| formula | space group | system | theory | remark | highest-frequency Γ mode without LO–TO splitting [cm^-1] | observed |
|---|---|---|---|---|---|---|
| hexagonal Ni3In | - | (11-20) in-plane biaxial strain of +4.5%, no out-of-plane cell relaxation | DFT (r2SCAN) | without LO-TO splitting | 230 | - |
| C15 TiCo2 | Fd-3m | - | DFT (LDA) | without LO-TO splitting | 408 | - |
| Mg2GeO4 | Fddd | - | rigid-ion Morse (force field) | without LO-TO splitting | 931 | Mg2GeO4 (Fd-3m): highest zone-centre phonon = 777 cm⁻¹ (powder, Raman) |
| NaYRuH6 | F-43m, #216 | - | DFT (PBEsol) | without LO-TO splitting | 1850 | - |
| PtCuAl2 | P-6m2 | - | hybrid DFT (HSE06) | without LO-TO splitting | 345 | - |
| Hf2AlC | R-3m, #166 | - | hybrid DFT (HSE06) | without LO-TO splitting | 615 | - |
| GaSiO3 | P-31m | - | r²SCAN+D4 | without LO-TO splitting | 834 | - |
| IrNiSi2 | Pmn21 | - | DFT (PBEsol) | without LO-TO splitting | 482 | - |
| Cu2CaGeTe4 | I-42m, #121 | - | PET-OMAD-S (machine-learned potential) | without LO-TO splitting | 223 | - |
| Ca4ZnO5 | I4, #79 | - | HISS | without LO-TO splitting | 473 | - |
| ordered ScSi1.5Ge0.5 | R-3m, #166 | - | DFT (PBEsol) | without LO-TO splitting | 422 | - |
| Fe3Si4 | I4/mmm, #139 | - | DFT (r2SCAN) | without LO-TO splitting | 500 | - |
| B19 VPt | - | +0.8% uniaxial deformation along [010] | MACE-MPA-0 (machine-learned potential) | without LO-TO splitting | 215 | - |
| K2LiAlH6 | Fm-3m | - | DFT (PBEsol) | without LO-TO splitting | 1476 | - |
| RbCa2Cl5 | Immm, #71 | under 6 GPa | DFT (PBEsol) | without LO-TO splitting | 321 | - |
| Ti2CuAl3 | R-3m, #166 | +1.5% equibiaxial strain in (11-20) | DFT (PBEsol) | without LO-TO splitting | 531 | - |